## In3AsS3 in Cm
r2SCAN+rVV10 results
shear modulus: 15 GPa
Young's modulus: 39 GPa

## Ag5TlSe in P4/nmm
r2SCAN+rVV10 results
shear modulus: 13 GPa
Young's modulus: 37 GPa

## Na6LiSc14As7S14 in R3
r2SCAN+rVV10 results
shear modulus: 30 GPa
Young's modulus: 77 GPa

## Ba2Hg in I4/mmm
DFT (PBEsol) results
shear modulus: 10 GPa
Young's modulus: 26 GPa

## MgTi4O3 in R-3m
DFT (r2SCAN) results
shear modulus: 126 GPa
Young's modulus: 309 GPa

## Bi8Fe5Cr3O24 in P1
r2SCAN+U results
shear modulus: 56 GPa
Young's modulus: 145 GPa

## Ta3Zn2Al10 in C2/m
DFT (r2SCAN) results
shear modulus: 76 GPa
Young's modulus: 187 GPa

## MgPd4Al3 in I4/mmm
DFT (r2SCAN) results
shear modulus: 54 GPa
Young's modulus: 145 GPa

## NaSrMg in P3m1
DFT (r2SCAN) results
shear modulus: 9 GPa
Young's modulus: 23 GPa

## CuPtO2 in Pmmm
r2SCAN+U results
shear modulus: 25 GPa
Young's modulus: 72 GPa

## Gd2W4O15 in P2_1/c
DFT (r2SCAN) results
shear modulus: 28 GPa
Young's modulus: 71 GPa

## Cu2Ta4O11 in P2_1/c
r2SCAN+U results
shear modulus: 49 GPa
Young's modulus: 135 GPa

## HfBi in P2_13
DFT (r2SCAN) results
shear modulus: 44 GPa
Young's modulus: 115 GPa

## BiMg2O4 in Fd-3m
DFT (r2SCAN) results
shear modulus: 44 GPa
Young's modulus: 119 GPa

## orthorhombic molybdenum hemicarbide
DFT (r2SCAN) results
shear modulus: 156 GPa
Young's modulus: 401 GPa
lab value: shear modulus = 139 GPa (ultrasonic pulse-echo), Young's modulus = 351 GPa (ultrasonic pulse-echo)

## Fe2MnSi in Fm-3m
DFT (r2SCAN) results
shear modulus: 138 GPa
Young's modulus: 344 GPa

## CrNbO4 in P-421m
r2SCAN+U results
shear modulus: 108 GPa
Young's modulus: 279 GPa
lab value: CrNbO4 (alloy, P42/mnm): shear modulus = 100 GPa, Young's modulus = 253 GPa

## TiOsIr2 in P4/mmm
DFT (r2SCAN) results
shear modulus: 173 GPa
Young's modulus: 440 GPa

## Li3MgSi4 in C2
DFT (r2SCAN) results
shear modulus: 27 GPa
Young's modulus: 70 GPa

## Rb6BaHfNb6O21 in R3
DFT (r2SCAN) results
shear modulus: 39 GPa
Young's modulus: 105 GPa

## InSnS2 in P4/mmm
r2SCAN+rVV10 results
shear modulus: 24 GPa
Young's modulus: 64 GPa

## Ba2BiAlS5 in Pnma
DFT (r2SCAN) results
shear modulus: 20 GPa
Young's modulus: 49 GPa

## CdGa4Bi4S in R3m
r2SCAN+rVV10 results
shear modulus: 23 GPa
Young's modulus: 60 GPa

## Bi2SnS4 in R-3m
DFT (r2SCAN) results
shear modulus: 17 GPa
Young's modulus: 41 GPa